First-principles data

tetragonal Sc$_3$Rh$_2$Al in P4/mmm by HISS → density of electronic states g(E) within roughly 0.4 eV on either side of the Fermi level 0.292 states/eV per atom
cubic WZn$_6$ in Fm$\bar{3}$m, Mo$_{\mathrm{W}}$ center, 1/4 substitution by HISS → density of electronic states g(E) within roughly 0.4 eV on either side of the Fermi level 0.387 states/eV per atom
rhombohedral IrCo$_2$NiAl$_4$ in R$\bar{3}$m, Ge$_{\mathrm{Al}}$ center (next to 6 Al, 4 Co, 3 Ir and 1 Ni), 1/16 substitution by SOGGA → density of electronic states g(E) within roughly 0.4 eV on either side of the Fermi level 0.477 states/eV per atom, DOS spin polarization near E$_F$ -7.73 %, net μ$_{spin}$ per cell 5.041 μ_B, maximum atom-resolved spin moment 0.494 μ_B
RhCu3 in I4/mmm by HISS → density of electronic states g(E) within roughly 0.4 eV on either side of the Fermi level 0.294 states/eV per atom
2H-TaS2 in P63/mmc, Sn substituting for S, 6.25% Sn by HSE06+D3(BJ) (remark: doubtful: the average over energy may be far from the value at the Fermi level itself, and can even change the other way) → density of electronic states g(E) within roughly 0.4 eV on either side of the Fermi level 0.318 states/eV per atom
UPdIn in P-62m by optB88-vdW → density of electronic states g(E) within roughly 0.4 eV on either side of the Fermi level 1.998 states/eV per atom, DOS spin polarization near E$_F$ 69.05 %, maximum atom-resolved spin moment 2.205 μ_B; vs measured: ordered moment = 1.5 μB (for U, at a low temperature)
nine-layer rhombohedral BaRuO$_3$, Pb$_{\mathrm{Ru}}$ center (site 2 of 2), 1/6 substitution by DFT (PBEsol) → density of electronic states g(E) within roughly 0.4 eV on either side of the Fermi level 0.627 states/eV per atom
triclinic GaAl$_2$N$_2$As in P1 by MS-PBEl → density of electronic states g(E) within roughly 0.4 eV on either side of the Fermi level 0.058 states/eV per atom
monoclinic Ca$_3$Pd$_2$Au$_7$ in C2/m by HSEsol → density of electronic states g(E) within roughly 0.4 eV on either side of the Fermi level 0.295 states/eV per atom
HfZrCN in P3m1, neutral Hf vacancy (next to 3 C and 3 N), 32-atom cell by LAK → density of electronic states g(E) within roughly 0.4 eV on either side of the Fermi level 0.282 states/eV per atom
orthorhombic Ca$_3$Pd$_2$Au in Cmmm by DFT (r2SCAN) → density of electronic states g(E) within roughly 0.4 eV on either side of the Fermi level 0.343 states/eV per atom
Pd2AuTe6 in P-31m, trigonal, neutral H interstitial (H_{i}), supercell of 27 atoms by DFT (PBEsol) → density of electronic states g(E) within roughly 0.4 eV on either side of the Fermi level 0.509 states/eV per atom